r2SCAN run on ZrCuSiAs-type ZnLaAsO finished: optical transition energy (median) = 4.316 eV
MACE-MPA-0 (machine-learned potential) run on PtPdB (P2/m), superlattice, 2/2 stacking (remark: doubtful: it relaxed to a cell whose proportions differ from the given one's by over 8%) finished: formation enthalpy = -0.27 eV/atom
PBEsol run on rock-salt ZnS (Fm-3m) finished: cell volume per atom = 15.8 Å³ per atom; vs experiment: ZnS (4-layer polytype, P63mc): volume 19.81 Å³/atom (diffraction)
HSE06 run on MnTe (Fm3̄m) (remark: not the ground state; doubtful: it includes the strain energy of another functional's geometry) finished: formation enthalpy = -0.52 eV/atom; vs experiment: MnTe (P63/mmc): formation enthalpy -26.6 kcal/mol (298 K, calorimetry)
AM05 run on WTa₂ (P4/mmm) finished: calculated VBM–CBM gap = 0.00 eV
r2SCAN run on scheelite-type HfGeO₄ (remark: doubtful) finished: hole effective mass m_h* harmonically averaged over directions = 1.439 m_0
HSE06 run on CoNbSi (F4̄3m) finished: bulk modulus B_0 = 217 GPa
PET-MAD-S 1.6 (machine-learned potential) run on CuZr₂AsP (P3m1), superlattice, 2/2 stacking finished: Voigt–Reuss–Hill shear modulus = 64.04 GPa, aggregate Young's modulus Y (VRH) = 166.1 GPa, largest normal-mode wavenumber at the simulation cell's Brillouin-zone center = 370.6 cm^-1, VRH Poisson's ratio = 0.296, aggregate compressional wave velocity V_P = 5.722 km s⁻¹, speed of sound (shear waves, polycrystal) = 3.078 km s⁻¹
TM run on Ag₂BaAs₂ (I4/mmm) (remark: doubtful: it includes the strain energy of another functional's geometry) finished: formation enthalpy = -0.51 eV/atom
PBEsol run on Mo₃Cr₃Si₂ (R3̄), superlattice, 2/2 stacking finished: formation enthalpy = -0.34 eV/atom
PBEsol run on Hf4C2TeSe (R3m), 2 + 2 superlattice finished: formation enthalpy = -1.07 eV/atom
HSE06 run on Ag2InGaO4 (P2/c), 2 + 2 superlattice (remark: doubtful) finished: hole effective mass m_h* harmonically averaged over directions = 1.131 m_0
rev-vdW-DF2 run on FeCl₂, nanosheet, bilayer, parallel stacking, Cl over Fe finished: net spin moment = 1.33 μB per atom
r2SCAN run on Cu4NiAg (Amm2) finished: formation enthalpy = 0.10 eV/atom
HSE06 run on PtIrSi₂ (Pmc2₁), superlattice, 1/1 stacking finished: calculated VBM–CBM gap = 0.00 eV
PBEsol run on CuAuPtFe (I4̄m2) finished: net spin moment = 0.88 μB per atom
DD-RSH-CAM run on InScK₂O₄ (P6̄m2), superlattice, 2/2 stacking finished: threshold energy for strong absorption (10 per micrometer) = 6.554 eV, reflectance R at λ = 589 nm = 7.981 %, refractive index at 589 nm = 1.788, optical extinction coefficient at a wavelength of 589 nm = 0.000, refractive index at 193 nm = 2.148, optical extinction coefficient at a wavelength of 193 nm = 0.129
PBEsol run on Cd₅ZnSe₂Te₄ (P3m1) finished: hole effective mass m_h* harmonically averaged over directions = 0.156 m_0
MACE-MPA-0 (machine-learned potential) run on Co₂Mn (Fd3̄m) finished: VRH Poisson's ratio = 0.306, aggregate compressional wave velocity V_P = 5.701 km s⁻¹, speed of sound (shear waves, polycrystal) = 3.015 km s⁻¹, Debye temperature from elastic constants = 437.5 K
LDA run on GaInSe₂, nanosheet, bilayer, parallel stacking, Se over Ga finished: bilayer binding energy = 0.155 J/m2
WC run on AlScTe₃ (Pmm2), superlattice, 2/2 stacking finished: electron band mass = 2.20 m_0
rVV10 run on SnAt₂, nanosheet finished: ionisation energy = 5.63 eV
r2SCAN run on Pt₄Fe₂WMo (P4/mmm), superlattice, 1/1 stacking finished: mean density of states in a window of roughly ±0.4 eV centred on E_F = 0.557 states/eV per atom, spin polarisation in the vicinity of the Fermi level = -22.21 %, Voigt–Reuss–Hill shear modulus = 130.2 GPa, aggregate Young's modulus Y (VRH) = 332.9 GPa, second-order elastic constant C11 = 523.7 GPa, second-order elastic constant C12 = 68.84 GPa
HSE06 run on GaAlCo₄Fe₂ (P4/mmm), superlattice, 1/1 stacking (remark: doubtful: it includes the strain energy of another functional's geometry) finished: formation enthalpy = -0.40 eV/atom